Calculated properties

Experimentally, WO2 (P21/c) has a density of 10.8 g/cm³. With DFT (PBE), we obtain for rutile WO2 (#136) a volumetric mass density of 10.63 g/cm³, a ⟨dNN⟩ of 1.982 Å, an a-axis lattice constant of 4.996 Å, a c lattice constant of 2.700 Å and a mean distance d_avg of the 6 nearest atoms from the W site of 2.031 Å. Measurements on Lu4PdCd (F-43m) find a = 13.386 Å (Guinier powder X-ray diffraction). Calculations on Lu4PdCd (#216) with DFT (PBEsol) yield a volumetric mass density of 10.69 g/cm³, a ⟨dNN⟩ of 2.912 Å, an a-axis lattice constant of 13.17 Å and a mean distance d_avg of the 6 nearest atoms from the Pd site of 2.775 Å. Calculations on Sn3Zr3P5N3 (#174) with DFT (PBEsol) yield a volumetric mass density of 4.236 g/cm³, a ⟨dNN⟩ of 2.220 Å, an a-axis lattice constant of 9.979 Å, a c lattice constant of 3.758 Å and a mean distance d_avg of the 2 nearest atoms from the Zr site of 2.071 Å. With DFT (PBEsol), we obtain for TaInAs (C2) (remark: doubtful) a volumetric mass density of 10.93 g/cm³ and a unit-cell parameter b of 10.01 Å. When NaBr (rock salt, Fm-3m) is measured, the density is 3.205 g/cm³ (295 K, X-ray density). Calculations on NaBr (P63/mmc) (started as P-62m) with DFT (PBE) yield a volumetric mass density of 3.025 g/cm³, a ⟨dNN⟩ of 3.053 Å, an a-axis lattice constant of 4.157 Å, a c lattice constant of 7.549 Å and a shortest Na nearest-neighbor distance of 3.053 Å. Calculations on ordered Mg0.5Hg0.5Se5 (#12) with DFT (PBEsol) yield a volumetric mass density of 5.766 g/cm³, a ⟨dNN⟩ of 2.509 Å, an a-axis lattice constant of 9.791 Å, a unit-cell parameter b of 7.319 Å, a c lattice constant of 8.456 Å and a conventional unit-cell parameter β of 105.3 degrees. With DFT (PBEsol), we obtain for CoTa2 (#225) a volumetric mass density of 13.76 g/cm³, a ⟨dNN⟩ of 2.545 Å, an a-axis lattice constant of 5.878 Å and a mean distance d_avg of the 4 nearest atoms from the Ta site of 2.545 Å. Calculations on Ge2Al2Se5 (#164) with rVV10 yield a volumetric mass density of 4.789 g/cm³, a ⟨dNN⟩ of 2.689 Å, an a-axis lattice constant of 3.858 Å, a c lattice constant of 15.98 Å and an average distance from the Se site to its first coordination shell of 2.751 Å. With DFT (PBE), we obtain for Hf3ZrCP3 (#38) a volumetric mass density of 9.040 g/cm³, a ⟨dNN⟩ of 2.462 Å, an a-axis lattice constant of 3.573 Å, a unit-cell parameter b of 7.330 Å, a c lattice constant of 10.26 Å and a mean distance d_avg of the 6 nearest atoms from the P site of 2.625 Å. Calculations on Zr2HfNb2N5 (#160) with DFT (PBEsol) yield a volumetric mass density of 9.181 g/cm³, a ⟨dNN⟩ of 2.221 Å, an a-axis lattice constant of 3.164 Å, a c lattice constant of 38.61 Å and a mean distance d_avg of the 6 nearest atoms from the Hf site of 2.220 Å. With DFT (r2SCAN), we obtain for BaMgOS (#63) a volumetric mass density of 4.255 g/cm³, a ⟨dNN⟩ of 2.317 Å, an a-axis lattice constant of 4.102 Å, a unit-cell parameter b of 12.95 Å, a c lattice constant of 6.165 Å and a mean distance d_avg of the 2 nearest atoms from the Mg site of 1.938 Å. With DFT (PBE), we obtain for MoCo4Ni3 (#115) a volumetric mass density of 9.321 g/cm³, a ⟨dNN⟩ of 2.496 Å, an a-axis lattice constant of 3.572 Å, a c lattice constant of 7.089 Å and a mean distance d_avg of the 12 nearest atoms from the Mo site of 2.540 Å. With DFT (PBEsol), we obtain for ordered Cd0.125Hg0.875S0.75Te0.25 (#156) a volumetric mass density of 7.406 g/cm³, a ⟨dNN⟩ of 2.573 Å, an a-axis lattice constant of 4.258 Å, a c lattice constant of 28.04 Å and a mean distance d_avg of the 4 nearest atoms from the Hg site of 2.630 Å. With DFT (r2SCAN), we obtain for TiPtSi4 (Amm2) a volumetric mass density of 6.912 g/cm³, a ⟨dNN⟩ of 2.559 Å, an a-axis lattice constant of 4.269 Å, a unit-cell parameter b of 3.429 Å, a c lattice constant of 11.66 Å and a mean distance d_avg of the 10 nearest atoms from the Pt site of 2.667 Å. Calculations on CsV2P2 (#139) with DFT (PBEsol) yield a volumetric mass density of 4.462 g/cm³, a ⟨dNN⟩ of 2.600 Å, an a-axis lattice constant of 3.867 Å, a c lattice constant of 14.77 Å and a mean distance d_avg of the 4 nearest atoms from the V site of 2.346 Å. With DFT (PBE), we obtain for MgS2 (#166) a volumetric mass density of 2.333 g/cm³, a ⟨dNN⟩ of 2.276 Å, an a-axis lattice constant of 3.983 Å, a c lattice constant of 13.74 Å and a mean distance d_avg of the 8 nearest atoms from the Mg site of 2.954 Å. With DFT (PBE), we obtain for NaBaIn3P4 (#215) a volumetric mass density of 3.878 g/cm³, a ⟨dNN⟩ of 2.695 Å, an a-axis lattice constant of 6.457 Å and a mean distance d_avg of the 4 nearest atoms from the Ba site of 2.982 Å. Calculations on InCu2AuSn2 (I4mm) with DFT (PBEsol) yield a volumetric mass density of 9.808 g/cm³, a ⟨dNN⟩ of 2.710 Å, an a-axis lattice constant of 4.277 Å, a c lattice constant of 12.52 Å and a mean distance d_avg of the 10 nearest atoms from the In site of 2.898 Å. Experimentally, BaSi2 (P4132) has a = 6.715 Å (SrSi2 type). Experimentally, BaSi2 (orthorhombic BaSi2 type, Pnma) has a density of 3.54 g/cm³. Calculations on cubic BaSi2 (P4132) with DFT (PBEsol) yield a volumetric mass density of 4.343 g/cm³, a ⟨dNN⟩ of 2.734 Å, an a-axis lattice constant of 6.664 Å and a mean distance d_avg of the 8 nearest atoms from the Ba site of 3.359 Å. With DFT (PBEsol), we obtain for Ag3Bi3AuSb (#25) a volumetric mass density of 10.83 g/cm³, a ⟨dNN⟩ of 2.953 Å, an a-axis lattice constant of 4.401 Å, a unit-cell parameter b of 10.03 Å, a c lattice constant of 4.410 Å and an average distance from the Bi site to its first coordination shell of 3.352 Å. Calculations on Co2Pd (I4/mmm) with DFT (PBE) yield a volumetric mass density of 9.936 g/cm³, a ⟨dNN⟩ of 2.495 Å, an a-axis lattice constant of 2.649 Å, a c lattice constant of 10.68 Å and a mean distance d_avg of the 12 nearest atoms from the Pd site of 2.664 Å. Calculations on VW2MoSe8 (P3m1) with PBE+D3(BJ) yield a volumetric mass density of 8.062 g/cm³, a ⟨dNN⟩ of 2.519 Å, an a-axis lattice constant of 3.283 Å, a c lattice constant of 25.30 Å and a mean distance d_avg of the 6 nearest atoms from the V site of 2.478 Å. Calculations on ordered InSbSe0.5Te2.5 (#6) with PBE+D3(BJ) yield a volumetric mass density of 6.598 g/cm³, a ⟨dNN⟩ of 2.919 Å, an a-axis lattice constant of 7.306 Å, a unit-cell parameter b of 4.229 Å, a c lattice constant of 10.00 Å and a conventional unit-cell parameter β of 104.3 degrees. In experiments on AlCu (body-centered orthorhombic), the density is 5.13 g/cm³. With DFT-LDA, we obtain for AlCu (#221) a volumetric mass density of 6.017 g/cm³, a ⟨dNN⟩ of 2.532 Å, an a-axis lattice constant of 2.923 Å and a shortest Cu nearest-neighbor distance of 2.532 Å. In the lab, Se (Pm-3m) shows a = 2.97 Å (α'-Se cubic). In the lab, Se (gray, P3121) shows a density of 4.809 g/cm³ (298 K). With DFT (PBE), we obtain for Se (#221) a volumetric mass density of 5.778 g/cm³, a ⟨dNN⟩ of 2.831 Å, an a-axis lattice constant of 2.831 Å and a mean distance d_avg of the 6 nearest atoms from the Se site of 2.831 Å. With DFT (r2SCAN), we obtain for Ba2SnPbO6 (P4/mmm) a volumetric mass density of 7.740 g/cm³, a ⟨dNN⟩ of 2.252 Å, an a-axis lattice constant of 4.210 Å, a c lattice constant of 8.433 Å and a mean distance d_avg of the 4 nearest atoms from the Sn site of 2.070 Å. With DFT (PBE), we obtain for ordered Mo3Al0.5In0.5 (#200) a volumetric mass density of 9.265 g/cm³, a ⟨dNN⟩ of 2.553 Å, an a-axis lattice constant of 5.047 Å and a mean distance d_avg of the 14 nearest atoms from the Mo site of 2.933 Å. Calculations on HgCd2S2Se (#44) with DFT (PBEsol) yield a volumetric mass density of 6.021 g/cm³, a ⟨dNN⟩ of 2.550 Å, an a-axis lattice constant of 4.199 Å, a unit-cell parameter b of 12.59 Å, a c lattice constant of 5.933 Å and a mean distance d_avg of the 4 nearest atoms from the Cd site of 2.558 Å. With DFT (PBEsol), we obtain for G-phase Ti6Ni16Ge7 (+3.6% equibiaxial strain in (110)) a volumetric mass density of 7.766 g/cm³, a ⟨dNN⟩ of 2.387 Å, a shortest Ti–neighbor distance in the first coordination shell of 2.584 Å, a longest Ti–X distance (X = first-shell neighbor) of 3.474 Å and a lattice strain perpendicular to the (110) planes of -3.043 %. With DFT (PBEsol), we obtain for YSbTeSe (R3m) a volumetric mass density of 6.110 g/cm³, a ⟨dNN⟩ of 2.917 Å, an a-axis lattice constant of 4.502 Å, a c lattice constant of 19.38 Å and a mean distance d_avg of the 3 nearest atoms from the Sb site of 2.779 Å. With DFT (PBEsol), we obtain for YInN2 (#123) a volumetric mass density of 7.092 g/cm³, a ⟨dNN⟩ of 2.385 Å, an a-axis lattice constant of 3.372 Å, a c lattice constant of 4.771 Å and a mean distance d_avg of the 6 nearest atoms from the In site of 2.385 Å. Calculations on V2MnFe (P4/mmm) with DFT (PBEsol) yield a volumetric mass density of 7.764 g/cm³, a ⟨dNN⟩ of 2.450 Å, an a-axis lattice constant of 2.838 Å, a c lattice constant of 5.647 Å and a mean distance d_avg of the 8 nearest atoms from the Fe site of 2.462 Å.